Computed values

1. Ti₂VMo₂ (space group R3̄m), (101̄1) slab: DFT-r2SCAN work function 3.64 eV
2. NdAl₂Ge₂ (space group P3̄m1), (101̄2) slab: r2SCAN+rVV10 work function 4.18 eV
3. Cr3Si-type V₃Ni, (210) slab: DFT-r2SCAN work function 4.24 eV
4. Sr₃Pt₄Cd₇ (space group C2/m), (112) slab: DFT-r2SCAN work function 3.47 eV
5. Sm₂RhCu (space group P2₁/m), (101̄) slab: DFT-r2SCAN work function 3.08 eV
6. Sc₃Ag₄Zn₂ (space group Cccm), (101) slab: r2SCAN+rVV10 work function 3.84 eV
7. VFe₂AlB₄ (space group Pmmm), (110) slab: DFT-r2SCAN work function 4.75 eV
8. MgRh₆As₄ (space group P6̄m2), (112̄2) slab: DFT-r2SCAN work function 4.39 eV
9. DyHfB₄ (space group P6/mmm), (0001) slab: DFT-r2SCAN work function 3.08 eV
10. Zr₂Ni₆Cu (space group C2/m), (111) slab, spin polarization neglected: DFT-r2SCAN work function 4.42 eV
11. Zr5Si3B (space group P63/mcm), (10-10) surface: DFT-r2SCAN work function 4.44 eV
12. Pr3GaTe2 (space group Fddd), (010) surface: r2SCAN+rVV10 work function 3.55 eV
13. Al (space group Fm-3m), (100) surface: DFT-r2SCAN work function 4.33 eV; vs expt.: work function = 4.2 eV (single crystal, (100) face, photoelectric)
14. Tb6RhCd5 (space group Immm), (123) surface: DFT-r2SCAN work function 3.59 eV
15. Nb4Ru (space group C2/m), (510) surface: DFT-r2SCAN work function 4.37 eV
16. SbTeS₃ (space group P2₁/m), (113) slab: r2SCAN+rVV10 work function 4.93 eV